Crystal & Symmetry & Method & Remark & Result & measured \\
\hline
Li$_2$CoSe$_2$ & No. 51 & r²SCAN & - & volume 20.2 A^3/atom & - \\
chromium ditelluride (CrTe$_2$) & No. 227 & r²SCAN & - & largest atom-resolved magnetic moment 3.03 μ_B; magnetization 0.38 T; magnitude of the spin polarization at the Fermi level 26 %; energetic preference for ferromagnetism over the lowest-lying alternative ordering 31 meV per magnetic atom & CrTe2 (P-3m1): saturation moment per atom = 0.7 μB (magnetisation) \\
Rb$_4$Cr$_3$Cl$_{10}$ & No. 139 & r2SCAN+U+rVV10 & the magnetic order is undecided & total magnetic moment per atom 0.71 μB per atom & - \\
Pt2Sn3 & P63/mmc & GGA-PBE & - & theoretical density 11.10 g cm⁻³; E$_{hull}$ (compound itself excluded from the hull) -3 meV atom⁻¹; E$_{coh}$ per atom 4.61 eV atom⁻¹; electronic DOS g(E$_F$) 0.35 per eV per atom & - \\
defect chalcopyrite ZnGa2Se4 & I-4 & r²SCAN & - & r2SCAN-calculated ε$_{inf}$ 6.75 & - \\
Th$_6$Ni$_5$Bi$_5$Sb$_3$ & No. 1 & r²SCAN & - & calculated band gap 0.53 eV & - \\
KAu$_2$Ga$_2$ & No. 59 & r²SCAN & - & theoretical density 8.53 g cm⁻³; E$_{hull}$ (compound itself excluded from the hull) 21 meV atom⁻¹; E$_{coh}$ per atom 2.99 eV atom⁻¹; electronic DOS g(E$_F$) 0.32 per eV per atom & - \\
ZrAu4 & Pnma & r²SCAN & - & theoretical density 16.16 g cm⁻³; E$_{hull}$ (compound itself excluded from the hull) -26 meV atom⁻¹; E$_{coh}$ per atom 4.34 eV atom⁻¹; electronic DOS g(E$_F$) 0.355 per eV per atom & - \\